| Crystal | Symmetry | System | Theory | Mean atomic volume [Å³ per atom] | measured |
|---|---|---|---|---|---|
| AlBN2 | R3m | at 1.5 GPa | GGA-PBEsol | 8.1 | - |
| CsCl-type PdAl | - | - | HSE06 hybrid DFT | 14.2 | - |
| La₂Ni₃Sn intermetallic | P6̄m2 | - | DFT-LDA | 20.4 | - |
| cesium potassium lanthanum fluoride Cs₂KLaF₆ | Fm3̄m | - | HSE06 hybrid DFT | 23.4 | - |
| Ti₂NbPd intermetallic | Fm3̄m | - | HISS+SOC | 15.8 | - |
| β-magnesium silicide | - | +1.5% biaxial strain parallel to (110) | r2SCAN meta-GGA | 21.7 | unstrained Mg2Si (Fm-3m): volume 21.34 Å³/atom (diffraction) |
| cesium gold iodide Cs₃Au₂I | P4/mmm | - | MACE-MPA-0+D3(BJ) (machine-learned potential) | 40.5 | - |
| CsAu2F3 | Immm | - | DFT-LDA | 18.5 | - |